Computed values

Compound & Symmetry & System & measured & Method & Remark & Result \\
\hline
C16H6S6 & C2/c & - & - & EV93 & doubtful & average electron effective mass 3.72 m_0 \\
KRbTe5 & Cm, #8 & - & - & N12 & doubtful & ε(0) 27.2 \\
Sn2Pt3NiLa4 & Cm, #8 & under biaxial strain of +1% in the (010) plane & - & SevenNet-l3i5 (machine-learned potential) & doubtful: it relaxed to a cell whose proportions differ from the given one's by over 8% & energy difference ΔE with respect to the unstrained lattice 1.267 meV per atom; average in-plane normal stress (+ tensile, − compressive) 0.835 GPa \\
Sr3Ga2Cu2O5Se2 & I4/mmm & - & - & SevenNet-l3i5 (machine-learned potential) & - & V/N 15.5 A^3/atom \\
TeAsI & P3m1, #156 & - & - & vdW-DF3-opt1 & - & minimum optical phonon frequency ω_min at the Γ point (imaginary modes negative) 73.27 cm-1 \\
In2S2Se & R-3m, #166 & - & - & r2SCAN+D3(BJ) & - & K0 40 GPa \\
ilmenite-type zinc metagermanate & - & under +2.25% shear between [0001] and [1-100] & - & DFT-HSE06 & - & calculated energy band gap 4.41 eV \\
VAuS2 & R-3m, #166 & under an applied pressure of 20 GPa & - & PBEsol+DMFT & - & long-time d-shell moment in the paramagnet (maximum over sites) 0.183 Bohr magnetons; largest instantaneous d-shell magnetic moment 1.810 Bohr magnetons; quasiparticle mass renormalization 1.195 \\
Ga4In3AlAs6Sb2 & Pm, #6 & - & - & DFT (LDA) & doubtful: it includes the strain energy of another functional's geometry & E_form -0.24 eV/atom \\
SnGeS3 & - & 2D sheet, biaxially strained in plane by +1% & - & SCAN & - & calculated minimum direct band gap 2.361 eV \\
PbCo2Mn & Fm-3m, #225 & [001] axis strained uniaxially by +1.5% & - & PBEsol+SOC & - & net spin moment 1.27 μB/atom \\
Cd3Au4Nb2 & P-3m1, #164 & - & - & DFT-PBEsol & - & minimum optical phonon frequency ω_min at the Γ point (imaginary modes negative) 40.77 cm-1 \\
silica (SiO2) & Ia-3d, #230 & under biaxial strain of +1.5% in the (111) plane & unstrained SiO2 (P3221): volume 12.54 Å³/atom (diffraction) & non-SCC DFTB (tight binding) & - & V/N 16.6 A^3/atom \\
Sc5Ga3 & P4/mmm & - & - & MACE-MPA-0 (machine-learned potential) & doubtful: it relaxed to a cell whose proportions differ from the given one's by over 8% & minimum optical phonon frequency ω_min at the Γ point (imaginary modes negative) 67.04 cm-1 \\
MnIr4Ge6 & I-42m & - & - & vdW-DF-cx & not the ground state & electronic density of states near the Fermi level (within about 0.4 eV) 0.270 states/eV per atom; spin polarization near the Fermi level -23.98 %; max. atomic spin moment ms 4.112 Bohr magnetons \\
Co3N & P6322 & no spin & - & LAK & - & calculated energy band gap 0.00 eV \\
RuPu & Pm-3m, #221 & uniaxial [110] strain of +2.4%, laterally clamped & - & DFT-PBEsol & doubtful & minimum optical phonon frequency ω_min at the Γ point (imaginary modes negative) 115.4 cm-1 \\
ZrPdF6 & R-3, #148 & under an applied pressure of 6 GPa & - & TM & - & reflectance R at λ = 589 nm 5.289 %; RI at 589 nm 1.597; extinction coefficient k at 589 nm 0.011; RI at 193 nm 1.540; extinction coefficient k at 193 nm 0.163 \\
Ag4Au5Pd & P2/m & - & - & HSEsol & - & V/N 16.6 A^3/atom \\
InLaCa2Si & I4mm, #107 & - & - & r2SCAN+rVV10 & - & electronic density of states near the Fermi level (within about 0.2 eV) 0.945 states/eV per atom \\
Be7CdS5Se3 & P3m1, #156 & - & - & DFT-PBEsol & - & harmonic mean of the directional hole effective masses 0.665 m_0; median energy of optical transitions 6.631 eV \\
Al3Cu2Ir & P-3m1, #164 & - & - & DFT-r2SCAN & - & V/N 13.1 A^3/atom \\
Ni3Pd2PtCr4 & P4mm, #99 & - & - & MACE-MPA-0 (machine-learned potential) & not the ground state; without LO-TO splitting & top zone-centre optical mode 252 cm-1 \\
Mo2W2Se3Te5 & P3m1, #156 & - & - & rev-vdW-DF2 & - & average electron effective mass 0.52 m_0 \\
nickel orthosilicate spinel & - & [111] axis strained uniaxially by -1% & unstrained Ni2SiO4 (Pnma): ordered moment 2.03 μB (for Ni, 2 K, neutron powder diffraction) & DFT-HSE06 & - & max. atomic spin moment ms 1.713 Bohr magnetons; energy difference ΔE with respect to the unstrained lattice 0.868 meV per atom; uniaxial stress (tension positive) -2.819 GPa \\
ZnMnB & Cmmm, #65 & - & - & DFT-r2SCAN & - & V/N 10.9 A^3/atom \\
Sc4O & Cmce & - & - & DFT-r2SCAN & - & V/N 19.5 A^3/atom \\
Cd5ZrSc4 & P4/mmm, #123 & cell parameters taken from Sc4ZrZn5 & - & DFT-PBEsol & - & K0 156 GPa \\
SnNb2Hf & P21/m, #11 & - & - & PBEsol+DMFT & - & long-time d-shell moment in the paramagnet (maximum over sites) 0.129 Bohr magnetons; largest instantaneous d-shell magnetic moment 1.737 Bohr magnetons; quasiparticle mass renormalization 1.076 \\
MgO & Pm-3m & - & MgO (Fm-3m): refractive index 1.66 (polycrystal, at 4300 nm, hot-pressed) & HSE06+BSE & - & refractive index at 589 nm including excitonic effects 1.968 \\
C18H12N2O2 & C2 & at 4 GPa & - & rVV10 & - & calculated minimum direct band gap 2.560 eV \\
Co2B & Fddd & - & Co2B (I4/mcm): saturation moment per atom 0.507 μB (printed per 3d atom) & DFT-PBEsol & - & net spin moment 0.64 μB/atom \\